Rh2CoO4 [Fd-3m, no. 227]
functional: r2SCAN meta-GGA
modulus of elasticity in shear: 63 GPa
E: 170 GPa

(021)-oriented Nb8Ga7BO32 surface [Cm, no. 8]
functional: r2SCAN meta-GGA
specific surface energy: 0.8 J m⁻²

Zr6O2N [Pnnm, no. 58], sulfur in an interstitial position
functional: r2SCAN meta-GGA
remark: with one O atom pushed out of its site
volume change on inserting one S atom: 20.1 Å³

Sc3NiSi2 [Pnma]
functional: r2SCAN meta-GGA
magnetic moment: 0.0 Bohr magnetons per atom

Ga3YN4 [Cm, no. 8]
functional: r²SCAN+rVV10
magnetic moment: 0.0 Bohr magnetons per atom

GeSi2Se6 [Fdd2, no. 43]
functional: r²SCAN+rVV10
modulus of elasticity in shear: 14 GPa
E: 34 GPa

In4CdAs4Se [R3m, no. 160]
functional: HSE06+D3
atomic volume: 27 Å^3/atom

CaHfRh4Si4 [P4/mmm]
functional: r2SCAN meta-GGA
magnetic moment: 0.0 Bohr magnetons per atom

Ni2ZrSi2 [I4/mmm, no. 139], manganese in an interstitial position
functional: r2SCAN meta-GGA
remark: with one Ni atom pushed out of its site, with the framework broken
Mn–host binding energy for a single guest atom: -2.82 eV

AlNi2Ca [Pmma, no. 51]
functional: r2SCAN meta-GGA
mean formation energy of a set of vacancies: 1.27 eV

Ga12In8ScLa11O48 [C2, no. 5]
functional: r²SCANh
magnetic moment: 0.0 Bohr magnetons per atom

Au3Mg4Ge [P4/mmm, no. 123]
functional: r2SCAN meta-GGA
density ρ: 8.83 g/cc
energy above the convex hull of competing phases: 58 meV per atom
E_coh: 3.09 eV/atom
Fermi-level density of states: 0.28 per eV per atom

LaOS [Cmce, no. 64]
functional: HSE06 hybrid DFT
computed direct gap Eg^dir: 3.07 eV
computed band gap with SOC: 2.49 eV
density ρ: 5.33 g/cc
energy above the convex hull of competing phases: 3 meV per atom
experiment: optical gap 2.56 eV (the onset of absorption within the sulphur pairs, at an unstated temperature, by diffuse reflectance, on a powder)

(20-1)-oriented Al3AsTe3 surface [Cm, no. 8]
functional: r²SCAN+rVV10
remark: may be polar
specific surface energy: 0.6 J m⁻²

BaGaN [C2/m], neutral N vacancy
functional: r2SCAN meta-GGA
ΔM_tot per vacancy: 1.47 μB

LiZn2GaS4 [I-42m]
functional: r²SCAN+rVV10
ΔHf: -1.1 eV/atom